Simulation summary

formula  space group  system  functional  average volume per atom [A^3/atom]  measured
hcp Al  P6$_3$/mmc  -  DFT (PBEsol)  16.3  Al (Fm-3m): volume = 16.41 Å³/atom (diffraction)
M-Nb$_2$O$_5$  -  -2% uniaxial strain along [110]  DFT (PBEsol)  13.9  unstrained Nb2O5 (I4/mmm): volume = 14.29 Å³/atom (diffraction)
Fe5Pt4Ni  Pmmm  +1.2% biaxial strain in the (001) plane  DFT (PBEsol)  13.2  -
Cd3 Se3 Te2 Zn2  R3m  -  r2SCAN meta-GGA  28.7  -
ThSe2  P4/nmm  -  DFT (PBEsol)  25.2  ThSe2 (Pnma): volume = 25.41 Å³/atom (diffraction)
Mg3Pt4Al  I4/mmm  -  HSE06 hybrid DFT  15.1  -
Al1 Ga4 Sb5  Cm  -1.6% biaxial strain in the (11-20) plane  DFT-LDA  27.3  -
Fe1 Nb2 S6  Cm  -0.8% uniaxial strain along [010]  rVV10  18.7  -
Ag1 Au1 Pd2 Sn4  P$\bar{3}$m1  +1.5% uniaxial strain along [0001]  HSE12  21.4  -
Co1 Hf1 Si1  Pnma  +1% biaxial strain in the (010) plane  DFT (PBEsol)  14.2  -
In3AlN3As  Pm  +1.2% biaxial strain in the (100) plane  r2SCAN meta-GGA  17.2  -
Al5 Co2 Cu1 Pt1 Ru1  Cm  +1.5% uniaxial strain along [010]  DFT (PBEsol)  13.9  -
Pt2 Sn3  P6$_3$/mmc  -  MACE-MPA-0 (machine-learned potential)  22.2  volume = 21.08 Å³/atom (diffraction)
Al1 La2 Lu1 O6  Pm  +2% uniaxial strain along [001]  PET-OMat-S (machine-learned potential)  16.9  -
Cd1 P2 Sn1  P$\bar{4}$m2  -  rSCAN  25.4  -
C2 Ge10 Si1 Sn3  Cm  +3.6% uniaxial strain along [010]  DFT (PBEsol)  21.8  -
laitakarite (Bi4Se3)  R-3m  +2.4% uniaxial strain along [11-20]  r2SCAN+D3(BJ)  30.8  unstrained Bi4Se3 (R-3m): volume = 30.08 Å³/atom (diffraction)
YScTaNbO8  P2  +1% uniaxial strain along [100]  DFT (PBEsol)  11.9  -
Sc3AlN4  P21/m  -  PET-OMAD-S (machine-learned potential)  10.4  -
B1 GaP  -  -  TPSS  16.9  GaP (F-43m): volume = 20.24 Å³/atom (diffraction)
Ba2 Nb1 O6 Y1  Fm$\bar{3}$m  +2.4% biaxial strain in the (001) plane  DFT (PBEsol)  15.4  unstrained Ba2 Nb1 O6 Y1 (Fm-3m): volume = 14.99 Å³/atom (diffraction)
S12 W1 Y6  R$\bar{3}$  -1.6% biaxial strain in the (0001) plane  DFT (PBEsol)  22.0  -
Sc1 Te1  P6$_3$/mmc  -  MACE-MPA-0 (machine-learned potential)  25.5  volume = 24.71 Å³/atom (293 K, diffraction)
Ni2 Rh4 Ta1 W1  P1  -  DFT (PBEsol)  13.4  -
Hg1 Se1 Te2 Zn2  P3m1  -  PET-OMat-S (machine-learned potential)  30.0  -
Ge1 Li2 O3  Cmc2$_1$  -  rigid-ion Morse (force field)  11.0  volume = 10.66 Å³/atom (diffraction)
In7P2As4Sb  R3m  at 4 GPa  r2SCAN meta-GGA  26.9  -
Cu2 Ge1  Fm$\bar{3}$m  -  DFT (PBEsol)  14.5  -
Ge4 S1 Se1 Te2  R3m  R3m order with 10% unlike pairs  PET-MAD-S 1.6 (machine-learned potential)  25.1  -
Xe  Fm$\bar{3}$m  started as fcc  PBEsol+D3  53.5  -
Cd2 Pb2 S3 Te1  R3m  -  SevenNet-l3i5 (machine-learned potential)  32.8  -
C2 In4 Se1 Sn1  P$\bar{6}$m2  -  DFT (PBEsol)  18.7  -